Calculated properties

At the LDA level, NbPt2 (space group Fd-3m) shows an average volume per atom of 16.1 Å3/atom. When NbPt2 (Immm) is measured, the volume is 15.60 Å³/atom (diffraction).